- triclinic RuP3 [P-1], Te_P defect (site 4 of 6), substituted fraction x = 1/36: vdW-DF2 calculated largest energy gap near the Fermi level 0.974 eV, calculated occupied-unoccupied gap 0.000 eV
- tetragonal Ag2HgI4 (silver tetraiodomercurate(II)) [I-42m]: GGA-PBEsol calculated largest energy gap near the Fermi level 1.054 eV, calculated occupied-unoccupied gap 1.054 eV; vs lab value: Ag2HgI4 (I-4): band gap 2.45 eV (nanostructure, diffuse reflectance)
- orthorhombic LuSeO3Cl [Pnma]: rev-vdW-DF2 calculated largest energy gap near the Fermi level 4.597 eV, calculated occupied-unoccupied gap 4.597 eV
- zircon lutetium orthovanadate, Sb substituting for Lu, 1/6 substitution: r²SCAN calculated largest energy gap near the Fermi level 2.278 eV, calculated occupied-unoccupied gap 2.278 eV; vs lab value: undoped LuVO4 (I41/amd): band gap 3.76 eV (optical absorption)
- n = 3 Ruddlesden–Popper Ti3Sr4O10: HISS calculated largest energy gap near the Fermi level 4.097 eV, calculated occupied-unoccupied gap 4.097 eV; vs lab value: Ti3Sr4O10 (I4/mmm): band gap 3.39 eV (film, 49.3 nm, in the basal plane, ellipsometry and reflectivity)
- monoclinic Mo3WS2Se6 [Pm], Vac_Se^{0} defect (site 1 of 6), cell size N_atoms = 24: r²SCAN calculated largest energy gap near the Fermi level 0.371 eV, calculated occupied-unoccupied gap 0.371 eV
- orthorhombic SnTl2Te5 [Fmmm], Te_Tl^{0} defect (next to 12 Te and 2 Tl), cell size N_atoms = 32: HSE calculated largest energy gap near the Fermi level 0.609 eV, calculated occupied-unoccupied gap 0.000 eV; vs lab value: undoped SnTl2Te5 (phase not stated): band gap 0.25 eV (Seebeck curve shape)
- chalcopyrite silver aluminium telluride: RS-DDH calculated largest energy gap near the Fermi level 2.011 eV, calculated occupied-unoccupied gap 2.011 eV; vs lab value: band gap 2.35 eV
- monoclinic Ge8S3SeTe4 [Cm]: HSE calculated largest energy gap near the Fermi level 0.799 eV, calculated occupied-unoccupied gap 0.799 eV
- monoclinic MoCaSiO5 [C2/c], Vac_O^{0} defect (site 3 of 3), cell size N_atoms = 32: HSE03 (remark: doubtful) calculated largest energy gap near the Fermi level 0.820 eV, net spin magnetisation per cell 8 Bohr magnetons
- B3P2Sb [P3m1], neutral B-on-P antisite (site 4 of 4), 48-atom cell: HISS (remark: doubtful: the moment doesn't fit the electron count, so bands are partly filled on this k-mesh) calculated largest energy gap near the Fermi level 0.881 eV, calculated occupied-unoccupied gap 0.000 eV, net spin magnetisation per cell 1 Bohr magnetons, largest atomic spin magnetic moment 0.230 Bohr magnetons
- InGa5P4As2 [Pm]: MVS calculated largest energy gap near the Fermi level 1.856 eV, calculated occupied-unoccupied gap 1.856 eV